Sr3CrN3 [P6_3/m], substitutional iron on the chromium site (Fe_{Cr}), sublattice concentration 1/4 by r2SCAN → electronic density of states near the Fermi level (within about 0.4 eV) 0.203 states/eV per atom, spin polarization near the Fermi level 15.56 %, net μ_spin per cell 2.082 μ_B, highest spin magnetic moment among all atomic sites 2.041 μ_B
CuPt-ordered InAlP2 [R3m], (11-20) surface, t_film = 6.1 Å by r2SCAN → calculated E_gap 0.9 eV; vs lab value: Al0.5In0.5P (alloy, F-43m): smallest direct gap 2.69 eV (film, 5 K)
chlorargyrite (silver(I) chloride) by r2SCAN → volume per atom 21 A^3/atom; vs lab value: volume 21.33 Å³/atom (diffraction)
MgZnO2 [P3m1], (11-20) surface, t_film = 9.8 Å by PET-OMAD-S (machine-learned potential) → surface formation energy 1.2 J m-2
Fe2PtPd [I4/mmm] by PBEsol → electronic density of states near the Fermi level (within about 0.2 eV) 0.637 states/eV per atom, average Fermi velocity 4.434 10⁵ m/s, spin polarization near the Fermi level -44.53 %, highest spin magnetic moment among all atomic sites 2.872 μ_B
alpha-GeSe [Pnma], sheet, 1 layer by rev-vdW-DF2 → average distance from each atom to its closest neighbor 2.545 Å, thickness between the outermost atoms 2.577 Å, lattice constant a 3.958 Å, b-axis length 4.260 Å
WSiC2 [P3m1], substitutional niobium on the tungsten site (Nb_{W}) (site 1 of 2), sublattice concentration 1/8 by PET-OMat-S (machine-learned potential) → energy of substitution -0.7 eV
Hf2CN [C2/m], (100) surface, t_film = 4.9 Å by SevenNet-l3i5 (machine-learned potential) → surface formation energy 3.0 J m-2